Computed values

Rb2Sb4S7 in P21/c, no. 14
functional: r2SCAN+rVV10
magnetic moment: 0.00 μB per atom

CsLiCd3O4 in C2/m, no. 12
functional: DD-r2SCANH with spin-orbit coupling
theoretical band gap: 2.66 eV

KGdO2 in R-3m, no. 166
functional: GGA-PBE
shear modulus: 45 GPa
Young's modulus: 113 GPa

Cu6CoO8 in Fm-3m, no. 225
functional: r²SCAN
density: 5.20 g/cm³
energy above competing phases: 72 meV/atom
cohesive energy: 4.15 eV/atom
states at Fermi level: 0.36 per eV per atom

CaVSiO5 in P21/c
functional: r²SCAN
largest atomic moment: 0.73 μB
magnetisation: 0.00 T
lead of parallel spins over the best other order: -1 meV per magnetic atom

potassium calcium trifluoride (KCaF3) in Pm-3m, no. 221
functional: vdW-DF-cx
magnetic moment: 0.00 μB per atom

KAc3SnS7 in P63, no. 173
functional: r2SCANh
theoretical least direct gap: 3.39 eV
theoretical band gap with spin-orbit coupling: 3.22 eV
density: 5.55 g/cm³
energy above competing phases: 53 meV/atom

SrEu(SO3)2 in Pm, no. 6
functional: r2SCAN+rVV10
volume: 13.7 Å³ per atom

Co3O2(BO3) ludwigite
functional: r2SCAN+rVV10
volume: 9.0 Å³ per atom
experimental value: volume = 9.17 Å³/atom (diffraction)

zinc aluminum selenide (ZnAl2Se4) in I-4, no. 82
functional: DD-RSH-CAM with spin-orbit coupling
theoretical band gap: 3.77 eV
experimental value: band gap = 3.52 eV (13 K, optical energy gap)

CsNaCuS3 in C2/m, no. 12
functional: r²SCAN
volume: 22.9 Å³ per atom

OsBe2B3 in R3m, no. 160
functional: r²SCAN
volume: 7.6 Å³ per atom

RuAsTe in P21/c
functional: r²SCAN
magnetic moment: 0.00 μB per atom

EuSi(PO4)2 in C2/m, no. 12
functional: r²SCAN
density: 4.38 g/cm³
energy above competing phases: 32 meV/atom
cohesive energy: 5.81 eV/atom

TbPd6Au in Fm-3m, no. 225
functional: r²SCAN
volume: 16.3 Å³ per atom

TlLuTa2O8 in P2
functional: r²SCAN
formation energy: -2.83 eV per atom